formula	space group	theory	remark	result	experiment
rhombohedral La<sub>2</sub>GeI<sub>2</sub>	R-3m	LDA	-	volume 35 Å³ per atom	volume = 37.51 Å³/atom (diffraction)
monoclinic Si<sub>5</sub>Ge<sub>6</sub>C	Pm	r²SCAN	-	shortest distance from C to its first shell of neighbours 1.962 Å; longest distance from C to its first shell of neighbours 2.233 Å	-
orthorhombic Pt<sub>3</sub>Ni<sub>2</sub>Al	Cmmm	HISS	doubtful	volume 14 Å³ per atom	-
tetragonal In<sub>2</sub>AsP	P4/mmm	LDA	-	density of states within about 0.4 eV of the Fermi level 0.472 states/eV per atom	-